We ran LDA on orthorhombic O₈SiSn₃ (space group #65) and found that its theoretical widest gap in the density of states around E_F is 1.209 eV and its theoretical energy gap between occupied and unoccupied states is 1.209 eV.

When trigonal SSeSn (space group #156) is calculated with PBEsol+D3(BJ), the theoretical widest gap in the density of states around E_F is 0.475 eV and the theoretical energy gap between occupied and unoccupied states is 0.475 eV. In the lab, SSeSn (alloy, P-3m1) shows a band gap of 1.59 eV (nanostructure, diffuse reflectance).